{"formula": "tetragonal NaCuLu2O4", "sg": "I-4m2", "xc": "AM05", "ΔEf [eV per atom]": -2.5}
{"formula": "W3MoS6Te2", "sg": "Pm", "case": "-0.75% biaxial strain in the (001) plane", "xc": "PBE+D3(BJ)", "mean atomic volume [Å^3/atom]": 19}
{"formula": "CaAl2Si2-type BaCd2As2", "xc": "DFT-r2SCAN", "minimum optical phonon frequency ω_min at the Γ point (imaginary modes negative) [cm^-1]": 57.14}
{"formula": "TiWO5", "sg": "Amm2", "xc": "DFT-PBEsol", "density [g cm⁻³]": 5.715, "mean distance to the closest neighbouring atom [angstrom]": 1.884, "cell length a [angstrom]": 3.761, "b lattice parameter [angstrom]": 3.801, "lattice constant c [angstrom]": 12.67, "mean bond length between the Ti site and its 5 nearest neighbours [angstrom]": 1.933}
{"formula": "cubic SrCaHfAlO6", "sg": "F-43m", "case": "(001)-plane biaxial strain: -1.5%", "xc": "DFT-PBE", "computed Eg [eV]": 0.0}
{"formula": "NiCoZnSi", "sg": "F-43m", "case": "at 6 GPa", "xc": "DFT-PBE", "mean atomic volume [Å^3/atom]": 11}
{"formula": "MnBiSbTe4", "case": "sheet", "xc": "HSEsol", "computed Eg [eV]": 1.0}
{"formula": "tetragonal Ag6InSn", "sg": "P4/mmm", "case": "(001)-plane biaxial strain: -1.5%", "xc": "DFT (LDA)", "mean atomic volume [Å^3/atom]": 17}
{"formula": "hexagonal Na2V3S6Te", "sg": "P-62m", "case": "sheared by +2.25% between the [0001] and [1-100] axes", "xc": "DFT (LDA)", "density of states within about 0.4 eV of the Fermi energy [states/eV per atom]": 0.388, "strain-induced change in total energy [meV atom⁻¹]": 0.299, "shear stress σs [GPa]": 0.231}
{"formula": "tetragonal Sr2InTaO6", "sg": "P4/mmm", "xc": "SevenNet-0+D3(BJ) (machine-learned potential)", "Voigt–Reuss–Hill shear modulus [GPa]": 72.30, "Young's modulus E in the Hill approximation [GPa]": 187.2, "C11 [GPa]": 315.6, "C12 [GPa]": 79.55, "C13 [GPa]": 78.67, "C33 [GPa]": 267.0}
{"formula": "monoclinic GaAl2BAs4", "sg": "Pm", "xc": "DFT-PBE", "effective mass of electrons [m0]": 0.17}
{"formula": "alpha-quartz SiO2", "xc": "DFT-PBE", "mean atomic volume [Å^3/atom]": 13, "measured": "volume 12.56 Å³/atom (diffraction)"}